Calculated properties

compound & symmetry & system & lab value & functional & remark & result \\
\hline
ordered Cd$_{0.75}$Zn$_{0.25}$Te$_{0.5}$Se$_{0.5}$ & #35 & uniaxial strain ε = +1.5% along [010] & - & LDA & - & theoretical band gap 0.41 eV \\
Cd3SSeTe & P3m1 & - & - & Stillinger-Weber (force field) & without LO-TO splitting & highest zone-center phonon frequency 351 cm⁻¹ \\
PbTi$_{3}$Ge$_{4}$ & #38 & constrained to the PbSi$_{3}$Ge$_{4}$ lattice & - & AM05 & - & net magnetic moment 0.14 μB per atom \\
TiNbO$_{4}$ & #119 & uniaxial strain ε = -0.8% along [110] & - & WC & - & net magnetic moment 0.08 μB per atom \\
Pt6SbAs & I4mm & - & - & GGA-PBE & doubtful & density of states within about 0.2 eV of the Fermi level 0.372 states/eV per atom \\
ordered PtGe$_{0.25}$Si$_{0.75}$ & #160 & - & - & MACE-MPA-0 (machine-learned potential) & - & volume 15.3 Å³ per atom \\
Ga$_{6}$Te$_{3}$Se$_{2}$S & - & two-dimensional structure, uniaxially strained by +6% along a shortest lattice vector & - & PBE0 & doubtful & electron affinity 4.23 eV \\
PdIn & #166 & - & PdIn (Pm-3m): formation enthalpy = -0.6364 eV/atom (powder, 320 K, liquid-tin solution calorimetry) & GGA-PBEsol & - & formation energy -0.40 eV per atom \\
TaNbC2 & Ama2 & - & - & PET-OMAD-S (machine-learned potential) & - & shear modulus (Hill average) 119.0 GPa; Young's modulus (Hill average) 310.5 GPa; highest zone-centre vibration of the computed cell 655.8 cm⁻¹; energy relative to the P-6m2 order with 25% unlike pairs 0.318 meV/atom \\
MoFeGa & I4mm & +3.6% uniaxial strain along [001], other dimensions held & - & GGA-PBE & doubtful & density of states within about 0.2 eV of the Fermi level 0.790 states/eV per atom; mean Fermi velocity 2.807 10⁵ m/s \\
ScGaO$_{3}$ & #155 & ordered, space group R32, 12% unlike pairs & - & GGA-PBEsol & - & mean electron effective mass 0.45 electron masses \\
RbMg$_{2}$BO$_{3}$F$_{2}$ & #155 & - & - & SevenNet-l3i5 (machine-learned potential) & - & shear modulus (Hill average) 16.34 GPa; Young's modulus (Hill average) 40.60 GPa; elastic constant C11 92.59 GPa; elastic constant C12 36.10 GPa; elastic constant C13 9.15 GPa; elastic constant C33 19.28 GPa \\
TaNbSb2 & Cm & - & - & PET-OMat-S (machine-learned potential) & - & volume 21.6 Å³ per atom \\
HoTb$_{2}$Ni$_{7}$B$_{2}$ & #194 & - & - & GGA-PBE & - & formation energy -0.51 eV per atom \\
CsPbI2Br & Pmmm & started as Pmmm & - & GGA-PBEsol & - & theoretical band gap 2.07 eV \\
Ga$_{2}$AlBAs$_{4}$ & #8 & - & - & r²SCAN & - & mean electron effective mass 0.28 electron masses \\